## TiRhAs [#216], +2% uniaxial strain along [111], other dimensions held
MACE-MPA-0 (machine-learned potential) results
E_strained − E_unstrained: 4.505 meV per atom
uniaxial tensile stress (negative in compression): 4.120 GPa

## FeCo₂Ga [#225], -1.5% uniaxial strain along [111]
r2SCAN+SOC results
calculated bandgap: 0.00 eV
lab value: unstrained FeCo2Ga (Fm-3m): band gap = 0 eV (metallic, no gap)

## high-temperature hexagonal barium monoaluminate
DFT-LDA results
ΔE_f: -3.42 eV/atom
lab value: BaAl2O4 (P63): formation enthalpy = -2324 kJ/mol (298 K, Kubaschewski's thermochemical tables)

## Ge3O4 [P21/c]
r2SCAN+rVV10 results
calculated bandgap: 2.68 eV

## TiRh₂Ge [#139]
DFT (PBEsol) results
remark: doubtful: it relaxed to a cell whose proportions differ from the given one's by over 8%
cell volume per atom: 13.9 A^3/atom

## YScCSe [#186]
HSE06 hybrid DFT results
remark: without LO-TO splitting
ω_max(Γ): 577 cm-1

## Cd5S3SeTe [R3m]
HSE06 hybrid DFT results
calculated lowest direct band-gap energy E_dir: 0.691 eV
directional harmonic mean hole mass ⟨1/m_h*⟩⁻¹: 0.326 m_0

## BaBi2Al2O7 [R32]
r2SCAN+rVV10 results
directional harmonic mean hole mass ⟨1/m_h*⟩⁻¹: 1.728 m_0

## Y₂In₂Se [#12]
r2SCAN meta-GGA results
cell volume per atom: 26.0 A^3/atom

## TiVW₂N₄ [#25]
MACE-MPA-0 (machine-learned potential) results
remark: without LO-TO splitting
ω_max(Γ): 583 cm-1

## MgSiPSb [#24], on the lattice of MgSiPAs
HSE06 hybrid DFT results
calculated bandgap: 1.01 eV

## CaZrGa [P4/nmm]
PET-MAD-S 1.6 (machine-learned potential) results
cell volume per atom: 25.7 A^3/atom

## SrBaCu₂As₂ [#164]
HSE12 results
frequency of the lowest Γ-point optical mode (negative values denote imaginary frequencies): 78.71 cm-1

## K₂CdF₆ [#225]
DFT-LDA results
bulk elastic modulus: 41 GPa

## PtPd₂Cu [#123]
HSE06 hybrid DFT results
near-Fermi-level density of states (DOS, window half-width ≈ 0.2 eV): 0.673 states/eV per atom
average Fermi velocity: 5.097 10⁵ m/s
isotropic shear modulus μ (Hill approximation): 54.30 GPa
polycrystalline Young's modulus (Hill): 148.6 GPa
stiffness matrix element C11: 235.8 GPa
stiffness matrix element C12: 144.4 GPa

## Ti₃CuAl₂ [#156]
EAM (force field) results
bulk elastic modulus: 81 GPa

## CsK₂TlF₄ [#8]
DFT (PBEsol) results
static dielectric constant: 14.3

## CaPdP [P63/mmc]
PET-OMat-S (machine-learned potential) results
remark: without LO-TO splitting
ω_max(Γ): 319 cm-1

## ScZr₃ [#25]
rev-vdW-DF2 results
cell volume per atom: 23.0 A^3/atom

## Sn₄SiS₄Se₆ [#156]
PET-OMAD-S+D3(BJ) (machine-learned potential) results
stiffness matrix element C44: 15.49 GPa
isotropic Poisson ratio (VRH): 0.276

## Sr2CuRuFe2Si4 [C222]
r2SCAN meta-GGA results
theoretical density: 5.335 g/cm^3
mean distance to the closest neighbouring atom: 2.545 Å
unit-cell edge length a: 5.814 Å
b-axis lattice constant: 10.39 Å
lattice parameter c: 5.808 Å
⟨d_NN⟩ (Cu site, 4-fold coordination): 2.426 Å

## ditin trioxide [#12], +2% biaxial strain in the (001) plane
rVV10 results
calculated lowest direct band-gap energy E_dir: 1.611 eV

## GaAlB₂N₄ [#38]
DFT (PBEsol) results
bulk elastic modulus: 267 GPa

## Rb₂AcYS₄ [#10]
DFT (PBEsol) results
remark: doubtful
electron effective mass m*: 0.56 m_0